Calculated properties

crystal & space group & system & lab value & functional & theoretical minimum direct band gap [eV] \\
\hline
tin dioxide (SnO₂) & P6₂22, no. 180 & at 6 GPa & SnO2 (P42/mnm) at ambient pressure: band gap = 3.6 eV (300 K, optical) & DFT-r2SCAN & 2.333 \\
SnPbSSe & - & sheet & - & SCAN & 1.049 \\
Si2GeN4 & P21/m & - & - & GFN1-xTB (tight binding) & 3.884 \\
CdSe₂Sn & R3m, no. 160 & - & - & DFT-HSE06 & 1.367 \\
BIn₃P₄ & P-43m, no. 215 & - & - & PBEsol+D3(BJ) & 1.019 \\
InKP₂S₇ & C2, no. 5 & +3% biaxial strain in the (010) plane, other dimensions held & - & DFT-PBEsol & 2.050 \\
chalcopyrite copper gallium diselenide & - & - & band gap = 1.65 eV (chalcopyrite) & DFT-HSE06 & 1.359 \\
zinc-blende GaAs & F-43m & -1.5% biaxial strain in the (110) plane & unstrained GaAs (cubic, F-43m): band gap = 1.42 eV (direct) & DFT-PBE & 0.248 \\
AlCu₂O₄Sc & P-3m1, no. 164 & - & - & LDA+U & 2.637 \\
Al₂GaInN₆Sc₂ & C2, no. 5 & - & - & DFT (LDA) & 1.994 \\
tin diselenide (SnSe₂) & I-42d, no. 122 & - & SnSe2 (CdI2 type, P-3m1): smallest direct gap = 1.97 eV (single crystal, 77 K, allowed direct transitions, optical absorption edge) & revPBE & 1.402 \\
Ca2HfSnO6 & P4/mmm & on the lattice of Sr2HfSnO6 & - & HSE06@PBE & 4.707 \\
chalcopyrite lithium indium telluride & - & - & band gap = 1.46 eV (chalcopyrite) & GW (G0W0@PBE) & 2.325 \\
AlIn₂P₃ & P3m1, no. 156 & +1% biaxial strain in the (11-20) plane & - & GW (G0W0@PBE) & 1.508 \\
InSbSeTe₂ & - & 2D form & - & DFT-HSE06 & 0.485 \\
ordered SnS₁.₅Se₀.₅ & P2₁/m, no. 11 & -1.5% biaxial strain in the (001) plane & - & PBE0@PBE & 2.214 \\